Computed values

The (010) surface of monoclinic Ga₂S₃ (9.5 Å film) was studied in PBE0@PBE, where its calculated band gap equals 3.80 eV. Experiment gives bulk Ga2S3 (monoclinic, Cc) a band gap of 3.05 eV (single crystal, 300 K, thermoreflectance).